compound & symmetry & system & theory & result & experiment \\
\hline
ordered Ge$_{1.5}$Si$_{1.5}$N$_{4}$ & R3 & +1.5% uniaxial strain along [0001] & evGW@r2SCAN & theoretical band gap 5.4 eV & - \\
Pt5S8Se2 & P-3m1 & at 0.5 GPa & HSE06+D3 & change in volume -2.510 % & - \\
β-MnO$_{2}$ & - & +1.5% biaxial strain in the (001) plane & MACE-MPA-0 (machine-learned potential) & volume 10 Å³/atom & unstrained MnO2 (P42/mnm): volume = 9.25 Å³/atom (diffraction) \\
Ta$_{2}$GaC MAX phase & - & at 16 GPa & r²SCAN & volume 13 Å³/atom & - \\
CoNi$_{2}$Li & P4/mmm & - & PBEsol+DMFT & largest lasting moment of a d shell in the paramagnet 0.910 μB; largest instantaneous moment of a d shell 1.617 μB; mass enhancement of the quasiparticles 2.284 & - \\
S & P-1 & at 0.5 GPa & PET-OMat-S+D3(BJ) (machine-learned potential) & volume 25 Å³/atom & S (Fddd) at ambient pressure: volume = 25.78 Å³/atom (diffraction) \\
MnCo$_{4}$Pd & P2/m & - & SevenNet-0 (machine-learned potential) & bulk modulus 138 GPa & - \\
InAl$_{2}$C & P6$_{3}$/mmc & at 6 GPa & r2SCAN+rVV10 & density of states within about 0.2 eV of the Fermi level 0.117 states/eV per atom & - \\
Au$_{5}$InF$_{8}$ & C2/m & - & r²SCAN & formation energy -1.2 eV/atom & - \\
Sr2UCu2S5 & C2/m & +3% uniaxial strain along [001] & HSE & theoretical band gap 1.5 eV & - \\
A15 V$_{3}$Al & - & +1% biaxial strain in the (001) plane & r²SCAN & volume 14 Å³/atom & - \\
rock salt SrO & - & +2% biaxial strain in the (110) plane & PET-OMAD-S (machine-learned potential) & volume 17 Å³/atom & unstrained SrO (Fm-3m): volume = 17.18 Å³/atom (diffraction) \\